SevenNet-0 (machine-learned potential) predicts that tetragonal MgCoNi2C (P4/mmm, No. 123) has an elastic tensor component C44 of 22.08 GPa.
PET-OMat-S (machine-learned potential) gives tetragonal ordered Cd0.5Hg0.5S (P-4m2, No. 115) an elastic tensor component C44 of 25.61 GPa, a Hill-averaged Poisson ratio of 0.348, a longitudinal sound speed in the polycrystalline material of 3.548 km s⁻¹, a transverse elastic wave velocity in the polycrystal of 1.715 km s⁻¹ and an elastic Debye temperature θD of 192.4 K.
DFT-PBEsol predicts that rocksalt HfN (Fm-3m, No. 225) has an elastic tensor component C44 of 122.9 GPa, a Hill-averaged Poisson ratio of 0.258, a longitudinal sound speed in the polycrystalline material of 6.060 km s⁻¹, a transverse elastic wave velocity in the polycrystal of 3.459 km s⁻¹ and an elastic Debye temperature θD of 509.0 K. Experimentally, it has a C44 of 150 GPa (rock salt), a Poisson's ratio of 0.28 (sound velocity) and a Debye temperature of 291 K (NaCl type, 298 K, diffraction, X-ray Debye-Waller factors).
MACE-MPA-0 (machine-learned potential) predicts that tetragonal PbGa4 (P4/nbm, No. 125) has an elastic tensor component C44 of 2.62 GPa.